Compound & Symmetry & Functional & Remark & V/N [Å³ per atom] & lab value \\
\hline
Co3Ni5 & Cmmm & DFT-HSE06 & - & 11.1 & - \\
BaFeO6I & P312 & PET-OMat-S+D3(BJ) (machine-learned potential) & not the ground state & 15.4 & - \\
Rh4Pt5Zn & P4/mmm & DFT-PBEsol & - & 14.2 & - \\
BeZn2Se3 & P3m1 & PET-OMAD-S+D3(BJ) (machine-learned potential) & - & 19.9 & - \\
Cr4Fe5 & I4/mmm & PET-OMat-S (machine-learned potential) & - & 11.4 & - \\
β-InSe & P63/mmc & rev-vdW-DF2 & - & 30.1 & - \\
CsICl6 & R-3m & DFT-r2SCAN & - & 32.5 & - \\
Sr2NiPt3SiGe3 & P-4m2 & DFT-HSE06 & - & 18.8 & - \\
CsKNa2Mg4Bi4 & I4mm & DFT-r2SCAN & - & 34.3 & - \\
Mn3Al5 & P4/mmm & DFT-PBEsol & - & 12.8 & - \\
Tl4In3GaC6 & Pm & DFT-PBEsol & - & 17.4 & - \\
PdAg4Zn5 & P4/mmm & MACE-MPA-0 (machine-learned potential) & - & 15.8 & - \\
Ca4ZnCdSi2 & P4/mmm & PET-OMat-S (machine-learned potential) & - & 24.7 & - \\
Mg4ZnGa & P4/mmm & PET-OMat-S (machine-learned potential) & - & 20.3 & - \\
IrPd3As8 & R-3 & PET-MAD-S 1.6 (machine-learned potential) & - & 18.2 & - \\
Bi4S3OTe2 & C222 & SevenNet-l3i5 (machine-learned potential) & - & 26.1 & - \\
Ga2S2Se & I41md & DFT-r2SCAN & - & 24.9 & - \\
SrCa3Ge2 & Pmc21 & DFT-r2SCAN & - & 29.2 & - \\
Hf5NbIn2 & I4/mmm & DFT-PBEsol & - & 21.0 & - \\
CdInPSe & R3m & WC & - & 27.0 & - \\
BiGaO3 & Pmc21 & DFT-PBEsol & - & 12.8 & - \\
BiBr3 & R-3 & r2SCAN+D3(BJ) & - & 35.6 & BiBr3 (C2/m): volume 36.37 Å³/atom (diffraction) \\
SrMo6S8 & R-3 & DFT-PBEsol & - & 18.3 & volume 18.81 Å³/atom (diffraction) \\
LuNbSi & P4/nmm & PET-MAD-S 1.6 (machine-learned potential) & - & 19.5 & - \\
PtCuAl4 & C2/m & r2SCAN+D3(BJ)-ATM & - & 16.3 & - \\
RbAlSe2 & C2/c & TPSS & - & 33.8 & - \\
InGa3As4 & Pm-3m & MS-B86bl & - & 20.3 & - \\
SnSiS2Se2 & P1 & HSE06+D3 & - & 22.5 & - \\
In2TeS & Pmn21 & DFT-r2SCAN & doubtful: it relaxed to a cell whose proportions differ from the given one's by over 8% & 30.1 & - \\
Ba2AuN2 & C2/c & DFT-r2SCAN & - & 24.8 & - \\
Au2AgSn4 & R-3m & PET-MAD-S 1.6 (machine-learned potential) & - & 24.1 & - \\
MnN & I4/m & DFT-r2SCAN & - & 10.6 & - \\